{"formula": "Ir7Ni", "sg": "C2/m", "case": "+1.2% biaxial strain in the (100) plane", "xc": "PET-OMat-S (machine-learned potential)", "V/N [Å³ per atom]": 14.4}
{"formula": "2H-SiC", "sg": "P63mc", "case": "-0.5% uniaxial strain along [11-20]", "xc": "GGA-PBEsol", "V/N [Å³ per atom]": 10.3, "experiment": "unstrained SiC (P63mc): volume 10.34 Å³/atom (diffraction)"}
{"formula": "gold (Au)", "xc": "r²SCAN", "V/N [Å³ per atom]": 17.8, "experiment": "volume 16.88 Å³/atom (293 K, diffraction)"}
{"formula": "orthorhombic TaSbO5", "sg": "No. 26", "xc": "MACE-MPA-0+D3(BJ) (machine-learned potential)", "remark": "doubtful", "V/N [Å³ per atom]": 14.1}
{"formula": "TaVO4", "sg": "P-421m", "xc": "PET-OMat-S (machine-learned potential)", "V/N [Å³ per atom]": 11.5}
{"formula": "B1 lead(II) selenide", "xc": "GGA-PBEsol", "V/N [Å³ per atom]": 28.4, "experiment": "volume 28.67 Å³/atom (298 K, diffraction)"}
{"formula": "tetragonal ZrMoRu2N2", "sg": "No. 99", "xc": "LDA", "V/N [Å³ per atom]": 12.3}
{"formula": "monoclinic SiGe5N8", "sg": "No. 6", "case": "-0.75% (001) biaxial strain", "xc": "PET-MAD-S 1.6+D3(BJ) (machine-learned potential)", "V/N [Å³ per atom]": 11.8}
{"formula": "AlSi2TaO8", "sg": "I-4m2", "xc": "LDA", "V/N [Å³ per atom]": 9.6}
{"formula": "monoclinic ZrTa3Si4", "sg": "No. 6", "xc": "PET-OMat-S (machine-learned potential)", "V/N [Å³ per atom]": 15.9}
{"formula": "monoclinic Y2AlN3", "sg": "No. 12", "xc": "WC", "V/N [Å³ per atom]": 12.9}
{"formula": "ZnCd3S4", "sg": "Amm2", "case": "Ima2 order", "xc": "Stillinger-Weber (force field)", "V/N [Å³ per atom]": 23.5}
{"formula": "monoclinic In2GeHfO7", "sg": "No. 8", "xc": "GGA-PBEsol", "V/N [Å³ per atom]": 14.0}
{"formula": "Re", "sg": "P63/mmc", "case": "+3% uniaxial strain along [0001]", "xc": "r²SCAN", "V/N [Å³ per atom]": 14.9}
{"formula": "rhombohedral Bi2Sb2S3Se3", "sg": "No. 160", "case": "ε_[1-100] = +1%, uniaxial", "xc": "revPBE+D3", "V/N [Å³ per atom]": 26.6}
{"formula": "monoclinic LuScTa2O8", "sg": "No. 3", "xc": "GGA-PBEsol", "V/N [Å³ per atom]": 12.0}
{"formula": "TiCr3N4", "sg": "Pm-3m", "xc": "r²SCAN", "remark": "not the ground state", "V/N [Å³ per atom]": 9.2}
{"formula": "cubic MoAl2", "sg": "No. 225", "xc": "GGA-PBEsol", "V/N [Å³ per atom]": 18.2}
{"formula": "chalcopyrite copper aluminum sulfide", "sg": "No. 122", "xc": "PET-OMat-S (machine-learned potential)", "V/N [Å³ per atom]": 18.7, "experiment": "volume 18.38 Å³/atom (diffraction)"}
{"formula": "ZrTi3Ge4Si4", "sg": "C2", "case": "+1% uniaxial strain along [001]", "xc": "GGA-PBE", "V/N [Å³ per atom]": 16.0}
{"formula": "orthorhombic WMo2Si6", "sg": "No. 21", "case": "+1.5% (010) biaxial strain", "xc": "GGA-PBEsol", "V/N [Å³ per atom]": 13.6}
{"formula": "orthorhombic TlAlPAs", "sg": "No. 31", "xc": "PET-OMat-S (machine-learned potential)", "V/N [Å³ per atom]": 25.6}
{"formula": "tetragonal CuGaBTe4", "sg": "No. 82", "xc": "AM05", "V/N [Å³ per atom]": 25.9}
{"formula": "monoclinic WMoO6", "sg": "No. 11", "xc": "GGA-PBEsol", "V/N [Å³ per atom]": 14.0}
{"formula": "trigonal SiGe", "sg": "No. 156", "case": "under an applied pressure of 2 GPa", "xc": "Tersoff (force field)", "V/N [Å³ per atom]": 20.8}
{"formula": "orthorhombic SnGeN2", "sg": "No. 46", "xc": "PET-OMAD-S (machine-learned potential)", "V/N [Å³ per atom]": 13.8}
{"formula": "K3MoF6", "sg": "Fm-3m", "case": "at 5 GPa", "xc": "GGA-PBEsol", "V/N [Å³ per atom]": 16.4}
{"formula": "trigonal silicon disulfide (SiS2)", "sg": "No. 152", "xc": "LDA", "V/N [Å³ per atom]": 20.2, "experiment": "SiS2 (I-42d): volume 21.34 Å³/atom (diffraction)"}
{"formula": "In4P3As", "sg": "Amm2", "case": "-2% uniaxial strain along [001]", "xc": "MACE-MPA-0 (machine-learned potential)", "V/N [Å³ per atom]": 27.2}
{"formula": "WMo5", "sg": "C2/m", "case": "+1% biaxial strain in the (100) plane", "xc": "r²SCAN", "V/N [Å³ per atom]": 15.9}
{"formula": "cubic spinel germanium(IV) nitride", "xc": "LDA", "V/N [Å³ per atom]": 9.8}
{"formula": "rhombohedral Zn5Ge", "sg": "No. 155", "case": "+0.75% (0001) biaxial strain", "xc": "PET-OMat-S (machine-learned potential)", "remark": "doubtful: it relaxed to a cell whose proportions differ from the given one's by over 8%", "V/N [Å³ per atom]": 16.6}